Q: What does HSE06 give for trigonal Li₂Zn₂W₂O₉ [P-3c1, trigonal]?
A: The heat of formation is -2.02 eV atom⁻¹.

Task: estimate the r²SCAN result for Ba2Ni2Zn [R-3m].
Answer: heat of formation -0.11 eV atom⁻¹

Q: What does r²SCAN give for NpPd7 [Fm-3m]?
A: The heat of formation is -0.41 eV atom⁻¹.

Task: estimate the r²SCAN result for cubic GaTa₄Te₄Se₄ [F-43m, cubic].
Answer: heat of formation -0.69 eV atom⁻¹

Q: What does r²SCAN+rVV10 give for tetragonal La₂MgCu₂ [P4/mbm, tetragonal]?
A: The heat of formation is -0.16 eV atom⁻¹.

Q: What does r²SCAN give for hexagonal TiNbN₂ [P6₃/mmc, hexagonal]?
A: The heat of formation is -1.60 eV atom⁻¹.

Task: estimate the r²SCAN result for orthorhombic Ca₃AlAs₃ [Pnma, orthorhombic].
Answer: heat of formation -1.27 eV atom⁻¹

Task: estimate the r²SCAN result for GaSe2 [P-1].
Answer: heat of formation -0.50 eV atom⁻¹

Q: What does r²SCAN give for monoclinic CuCdAuSiSe₂S₂ [P2₁, monoclinic]?
A: The heat of formation is -0.48 eV atom⁻¹.

Task: estimate the r²SCAN result for tetragonal Pm₄HgSe₃ [I4/mmm, tetragonal].
Answer: heat of formation -1.75 eV atom⁻¹

Q: What does r²SCAN+rVV10 give for monoclinic Cu₂HgGeTe₂Se₂ [C2, monoclinic]?
A: The heat of formation is -0.20 eV atom⁻¹.

Q: What does r²SCAN give for tetragonal Ti₃Sn₂O₁₀ [P-42₁m, tetragonal]?
A: The heat of formation is -2.72 eV atom⁻¹.

Q: What does r²SCAN give for triclinic Bi₇NbSi₈O₂₈ [P1, triclinic]?
A: The heat of formation is -2.29 eV atom⁻¹.

Q: What does r²SCAN give for PdAl [R-3]?
A: The heat of formation is -0.92 eV atom⁻¹.
When PdAl (phase not stated) is measured, the formation enthalpy is -39 kcal/mol (298 K).

Q: What does HSE06 give for monoclinic Li₅TaO₅ [C2/m, monoclinic]?
A: The heat of formation is -2.42 eV atom⁻¹.

Q: What does PBEsol give for Ba2TiO4 [P21/c]?
A: The heat of formation is -3.09 eV atom⁻¹.
Measurements on it find a formation enthalpy of -2243 kJ/mol, or -3.321 eV per atom.

Q: What does HSE06 give for tetragonal DyAgSe₂ [I4₁md, tetragonal]?
A: The heat of formation is -1.39 eV atom⁻¹.

Q: What does r²SCAN give for orthorhombic Ca₃Zr₂O₇ [Cmc2₁, orthorhombic]?
A: The heat of formation is -3.51 eV atom⁻¹.

Task: estimate the r²SCAN result for hexagonal Ti₅CuSn₃ [P6₃/mcm, hexagonal].
Answer: heat of formation -0.38 eV atom⁻¹

Q: What does r²SCAN give for monoclinic Au₈TaO₄(AsO₄)₇ [C2, monoclinic]?
A: The heat of formation is -0.90 eV atom⁻¹.

Task: estimate the r²SCAN result for rhombohedral Ra₄ZrO₆ [R-3c, rhombohedral].
Answer: heat of formation -2.94 eV atom⁻¹

Task: estimate the r²SCAN+U result for orthorhombic IrVO₅ [Pnma, orthorhombic].
Answer: heat of formation -1.52 eV atom⁻¹

Q: What does r²SCAN give for rhombohedral Sm₃ErO₆ [R-3, rhombohedral]?
A: The heat of formation is -3.79 eV atom⁻¹.

Task: estimate the r²SCAN result for cubic Hf₂ReCu [Fm-3m, cubic].
Answer: heat of formation -0.30 eV atom⁻¹